1. hexagonal Li3P (P63/mmc), +2% biaxial strain in the (0001) plane: revPBE+D3(BJ) volume 13.5 Å³/atom; vs expt.: unstrained Li3P (P63/mmc): volume = 14.63 Å³/atom (167 K, diffraction)